Simulation summary

## MnMgGe in P4/nmm
r2SCAN results
largest atomic moment: 3.58 μB
magnetisation: 0.00 T
size of the spin polarisation at Fermi level: 0.0 %
lead of parallel spins over the best other order: -149.7 meV per magnetic atom
experimental value: ordered moment = 3.3 μB (for Mn, give or take 0.1, if the moments lie in the basal plane, at 2 K, by neutron diffraction)

## TiScSi in P4/nmm
PBE results
volume: 18.2 Å³ per atom

## SnEu$_{3}$I$_{8}$ in Pm
r2SCAN+U, with Eu²⁺ and U = 5 eV results
position of the lowest empty 4f level by r2SCAN+U: 9.9 eV
position of the highest filled 4f level by r2SCAN+U: -0.4 eV

## ScNiSi in P-62m
r2SCAN results
shear modulus: 87 GPa
Young's modulus: 218 GPa